{"compound": "Al3InSi2S2", "space_group": "C2", "method": "DFT-LDA", "remark": "doubtful: it includes the strain energy of another functional's geometry", "heat of formation [eV/atom]": -0.4}
{"compound": "pyrite-type magnesium peroxide", "system": "-4.5% (001) biaxial strain, out-of-plane dimension fixed", "method": "DFT (PBEsol)", "theoretical band gap [eV]": 4.1, "experiment": "MgO2 (Pa-3): optical gap 4.41 eV (nanostructure, UV-Vis absorption)"}
{"compound": "tetragonal PTO", "system": "ε_[110] = -0.75%, uniaxial", "method": "DFT (PBEsol)", "strain energy [meV per atom]": 0.244, "uniaxial stress σ (positive in tension) [GPa]": -0.957}
{"compound": "AsBa2O6Ta", "space_group": "Fm-3m", "method": "DFT (PBEsol)", "average volume per atom [Å³ per atom]": 14}
{"compound": "V5Mo2", "space_group": "R-3m", "method": "r2SCAN meta-GGA", "average volume per atom [Å³ per atom]": 14}
{"compound": "AgCaNiSi2", "space_group": "I-4m2", "method": "PET-OMat-S (machine-learned potential)", "heat of formation [eV/atom]": -0.4}
{"compound": "Ga6NPSb4", "space_group": "C222", "method": "r2SCAN+D4+SOC", "density of electronic states g(E) within roughly 0.4 eV on either side of the Fermi level [states/eV per atom]": 0.143}
{"compound": "bismuth metasilicate", "space_group": "Cmc21", "system": "ε_[100] = -2%, uniaxial", "method": "r2SCAN meta-GGA", "lowest zone-center optical phonon frequency (negative if imaginary) [cm-1]": 58.15, "mean electronic dielectric constant ε∞": 4.589, "mean long-wavelength refractive index": 2.142}
{"compound": "kotulskite (palladium monotelluride)", "space_group": "P63/mmc", "system": "-1.2% equibiaxial strain in (10-10)", "method": "DFT-LDA", "average volume per atom [Å³ per atom]": 20, "experiment": "unstrained PdTe (P63/mmc): volume 21.17 Å³/atom (diffraction)"}
{"compound": "BiF5N2", "space_group": "Immm", "system": "cell parameters taken from SbN2F5", "method": "DSH+SOC", "theoretical Eg (direct) [eV]": 8.503}
{"compound": "CsCu2F3", "space_group": "Immm", "method": "GW (G₀W₀@r2SCAN)", "theoretical band gap [eV]": 2.0}
{"compound": "Cl4PbSn", "space_group": "P-1", "method": "TM", "harmonic average of the effective mass of holes over crystal directions [m_0]": 2.278}
{"compound": "Ag2Au3In", "space_group": "P-6m2", "method": "DFT-LDA", "density of electronic states g(E) within roughly 0.2 eV on either side of the Fermi level [states/eV per atom]": 0.281}
{"compound": "Hf2CuPdAl2", "space_group": "C2/m", "method": "SevenNet-0 (machine-learned potential)", "heat of formation [eV/atom]": -0.5}
{"compound": "CSi7", "space_group": "Pmm2", "system": "uniaxial [100] strain of -2.4%, laterally clamped", "method": "PET-MAD-S 1.6 (machine-learned potential)", "strain energy [meV per atom]": 5.369, "uniaxial stress σ (positive in tension) [GPa]": -4.268}
{"compound": "FeNb5", "space_group": "P4/mmm", "system": "+1.6% (001) biaxial strain, out-of-plane dimension fixed", "method": "MEAM (force field)", "remark": "without LO-TO splitting", "highest-frequency Γ mode without LO–TO splitting [cm-1]": 206}
{"compound": "FeNi2Y3", "space_group": "P4/mmm", "method": "MACE-MPA-0 (machine-learned potential)", "heat of formation [eV/atom]": -0.2}
{"compound": "C4SiTi2V", "space_group": "P3m1", "system": "cell parameters taken from WTi2SiC4", "method": "HSE06 hybrid DFT", "theoretical band gap [eV]": 0.0}
{"compound": "Al5P4Sb", "space_group": "R3m", "method": "HISS", "theoretical Eg (direct) [eV]": 1.750}
{"compound": "AlInMn2", "space_group": "P4/mmm", "system": "cell parameters taken from Mn2InGa", "method": "DFT (PBEsol)", "net spin moment [μB/atom]": 1.2}
{"compound": "Mg3Mn3Se4Te2", "space_group": "P3m1", "method": "v2-sregTM", "remark": "not the ground state", "max. atomic spin moment ms [Bohr magnetons]": 4.415}
{"compound": "K2CaSnO4", "space_group": "P2/m", "method": "MACE-MPA-0+D3(BJ) (machine-learned potential)", "bulk modulus B0 [GPa]": 79}
{"compound": "NbS3SeSn", "space_group": "P3m1", "method": "r2SCAN+rVV10", "average volume per atom [Å³ per atom]": 22}
{"compound": "rhombohedral potassium niobium oxide", "system": "+2.4% equibiaxial strain in (11-20)", "method": "HSE06 hybrid DFT", "theoretical band gap [eV]": 3.7}